DFT results

When CuSe (P63/mmc) is measured, the volume is 19.31 Å³/atom (diffraction). PBEsol gives copper monoselenide (F4̄3m) a volume of 19.8 Å³/atom.

PBE gives the zirconium hafnium tantalum germanide Zr₂HfTaGe₄ (Pmmm) (biaxially strained by +1% in the (010) plane) a volume of 18.8 Å³/atom.

PET-OMat-S (machine-learned potential) gives Fe3CoNi8 (P2/m) a volume of 11.0 Å³/atom.

r2SCAN predicts that CuAl₃ intermetallic (C2/m) (under uniaxial strain of -1.2% in the [100] direction) has a volume of 14.6 Å³/atom.

Measurements on Ag3SbS3 (R3c) find a volume of 21.94 Å³/atom (diffraction). PET-OMat-S (machine-learned potential) predicts that pyrargyrite silver thioantimonite has a volume of 23.6 Å³/atom.

PBE predicts that AuPd₉In₂ intermetallic (Cmmm) (at a pressure of 6 GPa) has a volume of 15.7 Å³/atom.

Measurements on TiO2 (P42/mnm) find a volume of 10.39 Å³/atom (diffraction). r2SCAN gives titania (R3̄m) a volume of 24.3 Å³/atom.

PBEsol gives BaAg₂Pb intermetallic (R3̄m) (under uniaxial strain of -3% in the [0001] direction) a volume of 28.2 Å³/atom.

As measured, PbTe (Fm-3m) has a volume of 33.61 Å³/atom (298 K, diffraction). PBE predicts that rocksalt lead(II) telluride (Fm3̄m) has a volume of 35.3 Å³/atom.

MACE-MPA-0 (machine-learned potential) predicts that zincblende Sn₀.₅Ge₀.₅ has a volume of 28.5 Å³/atom.

In the lab, GaAs (F-43m) shows a volume of 22.59 Å³/atom (diffraction). PBE predicts that gallium(III) arsenide has a volume of 24.0 Å³/atom.

PBEsol predicts that SnZn2SeTe2 (P-3m1) has a volume of 23.4 Å³/atom.

In the lab, NiSb (P63/mmc) shows a volume of 17.28 Å³/atom (diffraction). MACE-MPA-0 (machine-learned potential) predicts that nickel antimonide (F4̄3m) has a volume of 23.6 Å³/atom.

MACE-MPA-0 (machine-learned potential) gives the hafnium niobium vanadium carbide HfNb₂VC₄ (R3m) (biaxially strained by -1% in the (0001) plane) a volume of 10.9 Å³/atom.

SevenNet-0 (machine-learned potential) gives La₂S₂Te (P3̄m1) a volume of 30.5 Å³/atom.

RPBE predicts that Ga₃PAs₂ (P3m1) has a volume of 23.7 Å³/atom.

PBE predicts that Cu₂AlN₂I (I4̄m2) has a volume of 13.9 Å³/atom.

PET-OMAD-S (machine-learned potential) predicts that GeSi₂N₄ (Pm) has a volume of 11.1 Å³/atom.

MACE-MPA-0 (machine-learned potential) gives ordered TiGe₀.₅Si₁.₅ (C222) (under uniaxial strain of +2.4% in the [001] direction) a volume of 14.8 Å³/atom.

PBE predicts that the lutetium iron boride Lu₂Fe₂₁B₆ (Fm3̄m) has a volume of 10.8 Å³/atom.

GFN1-xTB (tight binding) gives ordered Zr₀.₂₅Ti₀.₇₅N (R3̄m) (biaxially strained by -1.6% in the (0001) plane) a volume of 9.3 Å³/atom.

PET-OMat-S (machine-learned potential) gives In₆AlP₃Sb₄ (R3m) (at a pressure of 1.5 GPa) a volume of 30.2 Å³/atom.

PBEsol gives ordered Sn₀.₂₅Si₀.₇₅O₂ (C2) a volume of 15.6 Å³/atom.

PBEsol gives CaCd₂ intermetallic (P6/mmm) a volume of 24.9 Å³/atom.

PBE+D3(BJ) gives the vanadium platinum selenide VPtSe₄ (C2/m) (biaxially strained by +1.2% in the (100) plane) a volume of 20.2 Å³/atom.

MACE-MPA-0 (machine-learned potential) predicts that the cobalt nickel silicide CoNiSi₂ (Pmn2₁) has a volume of 11.8 Å³/atom.

PBEsol gives rubidium tetrafluoromanganate(II) (I4/mmm) a volume of 17.4 Å³/atom.

PET-OMAD-S+D3(BJ) (machine-learned potential) predicts that B₅P₂As₂Sb (I4̄m2) has a volume of 13.2 Å³/atom.

Experiment gives WC (P-6m2) a volume of 10.38 Å³/atom (300 K, diffraction). PBE gives WC (P63mc) a volume of 12.7 Å³/atom.

PBE gives the hafnium cobalt silicide HfCo₂Si₂ (I4/mmm) a volume of 13.3 Å³/atom.

PET-OMat-S (machine-learned potential) gives MnFeCoIn intermetallic (F4̄3m) a volume of 13.4 Å³/atom.

PBE predicts that InAl3O6 (R3) has a volume of 9.7 Å³/atom.